DFT results

## NaRb2TlBr6 (space group R-3)
DFT-PBEsol results
frequency of the lowest Γ-point optical mode (negative values denote imaginary frequencies): 14.74 cm⁻¹
relative permittivity ε$_r$ (electronic contribution, averaged over directions): 3.797
directionally averaged long-wavelength refractive index: 1.949

## Mg$_4$Pt$_3$AuGa$_2$ (space group No. 5)
HISS results
calculated energy band gap: 0.00 eV

## Ta3C2 (space group P4/mbm)
DFT-PBEsol results
elastic stiffness coefficient c$_{33}$: 494.3 GPa
elastic stiffness coefficient c$_{44}$: 156.7 GPa
ω$_{max}$(Γ) of the simulation cell: 564.0 cm⁻¹
Poisson's ratio (Voigt–Reuss–Hill average): 0.280
polycrystalline longitudinal sound velocity: 5.684 km s⁻¹
transverse elastic wave velocity in the polycrystal: 3.144 km s⁻¹

## MgZn4SSe4 (space group I-4m2)
SevenNet-l3i5 (machine-learned potential) results
average volume per atom: 23.6 Å3/atom

## Sn2S5 (space group C2/m)
PET-MAD-S 1.6 (machine-learned potential) results
shear modulus (VRH average): 10.49 GPa
Hill-averaged Young's modulus: 25.47 GPa
Poisson's ratio (Voigt–Reuss–Hill average): 0.214
polycrystalline longitudinal sound velocity: 2.931 km s⁻¹
transverse elastic wave velocity in the polycrystal: 1.769 km s⁻¹
Debye temperature derived from elastic moduli: 191.4 K

## La$_2$Ni$_3$Ge (space group No. 187), biaxially strained by +1% in the (0001) plane, cell otherwise fixed
DFT-PBEsol results
frequency of the lowest Γ-point optical mode (negative values denote imaginary frequencies): 74.79 cm⁻¹

## rhombohedral lanthanum ferrite (space group No. 167), -2.4% (0001) biaxial strain
PBEsol+SOC results
D(E) averaged from about 0.2 eV below to about 0.2 eV above E$_F$: 0.608 states/eV per atom
largest local magnetic moment (spin contribution): 2.862 Bohr magnetons
maximum absolute local orbital moment: 0.068 Bohr magnetons
experiment: unstrained LaFeO3 (orthorhombic perovskite, Pnma): ordered moment = 3.9 μB (for Fe)

## CaLaAgCu (space group No. 216)
DFT-PBEsol results
average volume per atom: 23.8 Å3/atom

## Li2Nb2Se3Te (space group P3m1)
DFT (LDA) results
remark: doubtful
relative permittivity ε$_r$ (electronic contribution, averaged over directions): 14.06
directionally averaged long-wavelength refractive index: 3.750

## ordered Mg$_{0.25}$Zn$_{0.75}$S (space group No. 38)
hybrid DFT (HSE06) results
calculated lowest direct bandgap: 3.516 eV
experiment: Mg0.25Zn0.75S (alloy, P63mc): band gap = 3.95 eV (film, 300 K, optical transmission)

## HgMgC4N4S4 (space group I-4)
DFT-PBEsol results
elastic stiffness coefficient c$_{13}$: 3.40 GPa
elastic stiffness coefficient c$_{33}$: 2.80 GPa
elastic stiffness coefficient c$_{44}$: 3.76 GPa
Poisson's ratio (Voigt–Reuss–Hill average): 0.234
polycrystalline longitudinal sound velocity: 1.845 km s⁻¹
transverse elastic wave velocity in the polycrystal: 1.087 km s⁻¹

## Si$_5$Sn (space group No. 156)
hybrid DFT (HSE06) results
K$_0$: 84 GPa

## Zr$_3$Pd$_5$AuAl$_3$ (space group No. 44)
DFT (r2SCAN) results
formation energy: -0.80 eV atom⁻¹

## CoAl$_5$ (space group No. 123)
hybrid DFT (HSE06) results
D(E) averaged from about 0.2 eV below to about 0.2 eV above E$_F$: 0.269 states/eV per atom

## ordered SnSe$_{0.75}$Te$_{0.25}$ (space group No. 166), +0.75% (0001) biaxial strain
DFT-PBEsol results
remark: without LO-TO splitting
highest optical phonon frequency at Γ: 155 cm⁻¹

## MgZnO2 (space group C2/m), -2% uniaxial strain along [010]
rigid-ion Morse (force field) results
strain energy: 3.291 meV per atom
uniaxial stress σ (positive in tension): -5.775 GPa

## Cd2Hg2SeS2Te (space group Pm)
SevenNet-l3i5 (machine-learned potential) results
frequency of the lowest Γ-point optical mode (negative values denote imaginary frequencies): 18.28 cm⁻¹

## ordered AlSe$_{0.5}$S$_{0.5}$ (space group No. 31)
r²SCAN+D3(BJ) results
formation energy: -0.87 eV atom⁻¹

## Pb3Si (space group Pmma)
hybrid DFT (HSE06) results
D(E) averaged from about 0.2 eV below to about 0.2 eV above E$_F$: 0.197 states/eV per atom
shear modulus (VRH average): 14.95 GPa
Hill-averaged Young's modulus: 39.46 GPa
Poisson's ratio (Voigt–Reuss–Hill average): 0.319
polycrystalline longitudinal sound velocity: 2.721 km s⁻¹
transverse elastic wave velocity in the polycrystal: 1.402 km s⁻¹

## Ga2Se2Te (space group I41md), +4.5% biaxial strain in the (100) plane
DFT (LDA) results
calculated energy band gap: 1.22 eV

## Bi4S4I3Cl (space group P3m1)
PET-OMat-S+D3(BJ) (machine-learned potential) results
average volume per atom: 31.3 Å3/atom

## Hf$_2$MoC$_3$ (space group No. 12)
DFT-PBEsol results
average volume per atom: 11.4 Å3/atom

## Hf$_2$Ti$_3$VIn$_2$C$_2$ (space group No. 69)
DFT-PBEsol results
transverse elastic wave velocity in the polycrystal: 3.151 km s⁻¹
Debye temperature derived from elastic moduli: 418.8 K

## CsK$_2$F$_3$ (space group No. 164)
PET-MAD-S 1.6+D3(BJ) (machine-learned potential) results
average volume per atom: 21.0 Å3/atom

## Pd$_4$Ni (space group No. 139), uniaxial strain ∥ [110]: +2%, transverse dimensions constant
PBEsol+DMFT results
maximum PM-phase persistent d-shell moment: 0.697 Bohr magnetons
largest instantaneous d-electron local moment: 1.073 Bohr magnetons
m*/m$_{band}$: 1.611

## In$_2$Hf$_2$O$_7$ (space group No. 12)
HSE06+BSE results
RI at 589 nm (incl. excitons): 2.063

## Ti$_2$HfGa$_5$ (space group No. 107)
DFT (r2SCAN) results
D(E) averaged from about 0.2 eV below to about 0.2 eV above E$_F$: 0.510 states/eV per atom

## CaReF$_6$ (space group No. 148), +2% (11$\bar{2}$0) biaxial strain
hybrid DFT (HSE06) results
magnetic moment per atom: 0.38 μB per atom

## Ti3Ni (space group Pm-3n)
DFT (LDA) results
average volume per atom: 13.9 Å3/atom

## IrRuCu$_2$Al$_4$ (space group No. 156)
HISS+SOC results
average volume per atom: 14.3 Å3/atom

## Bi$_2$CrInO$_6$ (space group No. 146)
DFT-PBEsol results
Debye temperature derived from elastic moduli: 331.6 K

## TaCuSe$_2$ (space group No. 186)
v2-sregTM results
D(E) averaged from about 0.2 eV below to about 0.2 eV above E$_F$: 0.049 states/eV per atom